First-principles data

- Sn₅HgSe₆ (space group C2/m, #12): DFT-PBEsol V/N 25.7 A^3/atom
- PtZn₃ (space group I4/mmm, #139): CHGNet 0.3.0 (machine-learned potential) V/N 14.7 A^3/atom
- BaGa4O7 (space group P63/m): r2SCAN-L V/N 12.9 A^3/atom
- ordered Cd₀.₂Zn₀.₈S₀.₂Se₀.₈ (space group I4̄m2, #119): DFT-r2SCAN V/N 23.2 A^3/atom
- CuAgB₂S₄ (space group I4̄, #82): DFT-r2SCAN V/N 15.1 A^3/atom
- BaSrAgSbO₆ (space group I4̄, #82): DFT-PBEsol V/N 13.9 A^3/atom
- VNi2Zn (space group Cmmm): DFT-r2SCAN V/N 11.6 A^3/atom
- Hg6ZnCdTe8 (space group P1): Stillinger-Weber (force field) V/N 33.0 A^3/atom
- ordered Sn₀.₆Si₀.₂Ge₀.₂ (space group R3m, #160): DFT-PBEsol V/N 29.1 A^3/atom
- rock-salt SnSe (space group Fm3̄m, #225): DFT-r2SCAN V/N 27.3 A^3/atom; vs measured: volume 27.27 Å³/atom (diffraction)
- Ag₂CuGa₂ (space group I4mm, #107): PET-OMat-S (machine-learned potential) V/N 16.4 A^3/atom
- Ag₂S₃ (space group Fdd2, #43): DFT-PBEsol V/N 22.2 A^3/atom
- Hg₃Zn₃SeS₃Te₂ (space group Cm, #8): Stillinger-Weber (force field) V/N 25.7 A^3/atom
- SrNiPb₃ (space group I4mm, #107): PET-OMat-S (machine-learned potential) V/N 28.1 A^3/atom
- Hf₃PdCu₂Zn₃ (space group P6̄2m, #189): DFT-PBEsol V/N 15.7 A^3/atom
- TaCo₂Te₃ (space group P2₁/m, #11): r2SCAN+rVV10 V/N 23.0 A^3/atom